Simulation summary

wolframite-type ScTaO4 [P2/c], -2% uniaxial strain along [010] by DFT-r2SCAN (remark: without LO-TO splitting) → highest phonon wavenumber at q = 0 (without LO–TO splitting) 836 cm^-1
hexagonal titanium nitride [P63/mmc], initial space group P63/mmc by DFT-r2SCAN → volume per atom 11 Å3/atom [experimental value: TiN (Fm-3m): volume = 9.49 Å³/atom (diffraction)]